HgV2O6 (Pbca): theory against experiment

Volume
- calculated, r2SCAN: 11.74 Å³/atom
- calculated, r²SCAN+rVV10: 11.53 Å³/atom
- calculated, r²SCAN+D4: 11.63 Å³/atom
- measured: 11.81 Å³/atom (diffraction)
- measured: 11.69 Å³/atom (293 K, diffraction)